crystal & space group & method & a-axis length [Å] & unit-cell parameter b [Å] & c [Å] & experimental value \\
\hline
Ca2 Cu1 O3 & Immm & HSE & 3.256 & 3.771 & 12.208 & a = 3.259, b = 3.779, c = 12.239 Å (diffraction, on the paper's own axes) \\